First-principles data

When Ni2CuSn in I4/mmm, no. 139 (biaxial ε∥ = +1%, (001) plane) is calculated with HSE06 (remark: doubtful: it relaxed to a cell whose proportions differ from the given one's by over 8%; without LO-TO splitting), the highest phonon wavenumber at q = 0 (without LO–TO splitting) is 233 cm^-1.
We ran PET-MAD-S 1.6 (machine-learned potential) on Cd4ZnSeTe4 in I-4m2 (-2.25% biaxial strain in the (001) plane) (remark: without LO-TO splitting) and found that its highest phonon wavenumber at q = 0 (without LO–TO splitting) is 193 cm^-1.
When CuI in C2/m is calculated with PET-OMAD-S+D3(BJ) (machine-learned potential) (remark: without LO-TO splitting), the highest phonon wavenumber at q = 0 (without LO–TO splitting) is 262 cm^-1. When CuI (F-43m) is measured, the highest zone-centre phonon is 126 cm⁻¹ (300 K, inelastic neutron scattering).
When GaBr2I in P-1, no. 2 (at p = 2 GPa) is calculated with PET-MAD-S 1.6+D3(BJ) (machine-learned potential) (remark: without LO-TO splitting), the highest phonon wavenumber at q = 0 (without LO–TO splitting) is 319 cm^-1.
When CdSiF6 in R-3, no. 148 is calculated with PET-MAD-S 1.6 (machine-learned potential) (remark: without LO-TO splitting), the highest phonon wavenumber at q = 0 (without LO–TO splitting) is 699 cm^-1.
We ran HSE03 on Fr2AgGaF6 in Fm-3m (+1.5% biaxial strain in the (111) plane) (remark: without LO-TO splitting) and found that its highest phonon wavenumber at q = 0 (without LO–TO splitting) is 491 cm^-1.
When Ba2AgAs in Fm-3m, no. 225 is calculated with PBEsol (remark: without LO-TO splitting), the highest phonon wavenumber at q = 0 (without LO–TO splitting) is 101 cm^-1.
When Ti2ZrVGe2 in P-4m2, no. 115 (-1.5% biaxial (001) strain at constant perpendicular cell length) is calculated with HSE06 (remark: without LO-TO splitting), the highest phonon wavenumber at q = 0 (without LO–TO splitting) is 360 cm^-1.
When LiAgIn2S4 in I-4, no. 82 (with the lattice vectors of LiAgGa2S4) is calculated with r2SCAN+D3(BJ)-ATM (remark: without LO-TO splitting), the highest phonon wavenumber at q = 0 (without LO–TO splitting) is 505 cm^-1.
When ordered Hf0.5Ti0.5Se2 in C2/m, no. 12 is calculated with rVV10 (remark: without LO-TO splitting), the highest phonon wavenumber at q = 0 (without LO–TO splitting) is 246 cm^-1.
We ran r²SCAN on ordered Ca3In0.5Ga0.5O in Fm-3m, no. 225 (at p = 4 GPa) (remark: without LO-TO splitting) and found that its highest phonon wavenumber at q = 0 (without LO–TO splitting) is 370 cm^-1.
We ran HSEsol on Y2SH4 in R-3m (remark: without LO-TO splitting) and found that its highest phonon wavenumber at q = 0 (without LO–TO splitting) is 1304 cm^-1.
We ran HSE06 on Sr2Co2GaGe in P4mm, no. 99 (remark: doubtful: a missing or small moment may come from starting with too little spin, or none; without LO-TO splitting) and found that its highest phonon wavenumber at q = 0 (without LO–TO splitting) is 299 cm^-1.
When SrPbF6 in R-3m is calculated with PET-MAD-S 1.6+D3(BJ) (machine-learned potential) (remark: without LO-TO splitting), the highest phonon wavenumber at q = 0 (without LO–TO splitting) is 551 cm^-1.
When MgCO3 in P321 (-2% uniaxial strain along [0001]) is calculated with PBEsol (remark: without LO-TO splitting), the highest phonon wavenumber at q = 0 (without LO–TO splitting) is 1462 cm^-1. Experimentally, unstrained MgCO3 (R-3c) has a highest zone-centre phonon of 1446 cm⁻¹ (single crystal, Raman).
When ordered Zr0.5Ti0.5W2Mo3 in C2/m, no. 12 (with the lattice vectors of ZrTiV4Mo6) is calculated with PET-OMat-S (machine-learned potential) (remark: without LO-TO splitting), the highest phonon wavenumber at q = 0 (without LO–TO splitting) is 311 cm^-1.
When ordered GaTe0.75Se0.25 in P3m1, no. 156 (strained +0.75% in shear between [0001] and [11-20]) is calculated with r2SCAN+D3(BJ) (remark: without LO-TO splitting), the highest phonon wavenumber at q = 0 (without LO–TO splitting) is 294 cm^-1.
We ran HSE06+D3 on AlS in P63/mmc (at 6 GPa) (remark: without LO-TO splitting) and found that its highest phonon wavenumber at q = 0 (without LO–TO splitting) is 544 cm^-1.
We ran HISS+SOC on K2GaAlO4 in P2/m (remark: without LO-TO splitting) and found that its highest phonon wavenumber at q = 0 (without LO–TO splitting) is 627 cm^-1.
When MgAg2SnSe4 in P-42m, no. 111 is calculated with r²SCAN (remark: without LO-TO splitting), the highest phonon wavenumber at q = 0 (without LO–TO splitting) is 286 cm^-1.
We ran PET-OMat-S (machine-learned potential) on Pb3CdSnS5 in R3m, no. 160 (+1% axial strain along [0001] at fixed cross-section) (remark: without LO-TO splitting) and found that its highest phonon wavenumber at q = 0 (without LO–TO splitting) is 239 cm^-1.
We ran r2SCAN+D3(BJ) on ZrTiSe4 in P2/m (-3% uniaxial strain along [010], other dimensions held) (remark: without LO-TO splitting) and found that its highest phonon wavenumber at q = 0 (without LO–TO splitting) is 300 cm^-1.
When CsRb2Ir3S6 in Cm (-2% biaxial strain in the (001) plane) is calculated with r²SCAN (remark: without LO-TO splitting), the highest phonon wavenumber at q = 0 (without LO–TO splitting) is 375 cm^-1.
We ran PBEsol on LiBaScAs2 in I-4m2, no. 119 (remark: without LO-TO splitting) and found that its highest phonon wavenumber at q = 0 (without LO–TO splitting) is 403 cm^-1.
We ran GFN1-xTB (tight binding) on InGaAl2P4 in P-42m (+1.6% uniaxial strain along [001]) (remark: without LO-TO splitting) and found that its highest phonon wavenumber at q = 0 (without LO–TO splitting) is 366 cm^-1.
We ran PBEsol on VNb2Rh3 in P4/mmm, no. 123 (remark: without LO-TO splitting) and found that its highest phonon wavenumber at q = 0 (without LO–TO splitting) is 263 cm^-1.
When TiMo2Si2C5 in R3m, no. 160 is calculated with r²SCAN (remark: without LO-TO splitting), the highest phonon wavenumber at q = 0 (without LO–TO splitting) is 788 cm^-1.
When SrPbF4 in R-3m is calculated with r²SCAN (remark: without LO-TO splitting), the highest phonon wavenumber at q = 0 (without LO–TO splitting) is 311 cm^-1.
We ran PBEsol on Ba2Mg3Al in R-3m (remark: without LO-TO splitting) and found that its highest phonon wavenumber at q = 0 (without LO–TO splitting) is 236 cm^-1.
When NbVMo2 in Imm2 is calculated with PBEsol (remark: without LO-TO splitting), the highest phonon wavenumber at q = 0 (without LO–TO splitting) is 280 cm^-1.
We ran SG4 on Ga3AlPN3 in Pm (+1.6% uniaxial strain along [100]) (remark: without LO-TO splitting) and found that its highest phonon wavenumber at q = 0 (without LO–TO splitting) is 609 cm^-1.
When ordered Mg0.2Hg0.4Zn0.4Te in Imm2, no. 44 is calculated with HSE06 (remark: without LO-TO splitting), the highest phonon wavenumber at q = 0 (without LO–TO splitting) is 280 cm^-1.